DFT results

Compound & Space group & Case & Method & Remark & Result & experiment \\
\hline
Cs₂FeBrF₆ & I4/mmm & under uniaxial strain of +1.2% in the [110] direction & LDA+U & - & largest spin moment on one atom 4.152 μB; energy relative to the unstrained cell 0.485 meV/atom; uniaxial stress, positive in tension 0.724 GPa & - \\
cobalt niobate (CoNb₂O₆) & C2/m & - & r2SCAN meta-GGA & - & largest spin moment on one atom 2.604 μB & - \\
LiNbO3-type TiNiO₃ & - & - & rSCAN & not the ground state & largest spin moment on one atom 1.631 μB & TiNiO3 (R-3): ordered moment 2.25 μB (for Ni) \\
C10H22MnN4O16P4 & P-1 & at 5 GPa & rev-vdW-DF2+U & - & largest spin moment on one atom 4.650 μB & - \\